We ran vdW-DF on In2ZnS4 (P63mc) and found that its volume is 25 Å3/atom. Experiment gives it a volume of 22.63 Å³/atom (diffraction).

We ran HSE12 on Pd5VAs (P4/mmm) (remark: doubtful: the cell isn't fully relaxed) and found that its volume is 15 Å3/atom.

We ran DFT-r2SCAN on Ga6InN4As3 (R3m) (biaxially strained by -0.5% in the (0001) plane) and found that its density of electronic states g(E) within roughly 0.4 eV on either side of the Fermi level is 0.093 states/eV per atom, its strain energy per atom is 0.593 meV/atom and its average in-plane normal stress (+ tensile, − compressive) is -1.086 GPa.

We ran DFT-HSE06 on ordered In0.625Ga0.375Se (Pm) (remark: doubtful: it includes the strain energy of another functional's geometry) and found that its enthalpy of formation is -0.6 eV per atom.

We ran DFT-r2SCAN on Ta2OsIr2NiZn2 (C222) (at 5 GPa) and found that its cell parameter a is 5.804 angstrom, its unit cell dimension b is 17.33 angstrom, its c-axis lattice parameter is 6.790 angstrom, its mass per unit volume is 16.43 g/cm3, its average nearest-neighbor distance ⟨d_NN⟩ is 2.635 angstrom and its shortest Zn–X distance (X in the first shell) is 2.619 angstrom.

When Ru2Mo5 (C2/m) is calculated with DFT-r2SCAN, the volume is 15 Å3/atom.

When VRh3As4 (Pm) is calculated with DFT-r2SCAN, the enthalpy of formation is -0.5 eV per atom.

When Ge2SnCl7F (Cm) is calculated with DFT (LDA), the hole eff. mass (directional harmonic avg.) is 1.088 m0.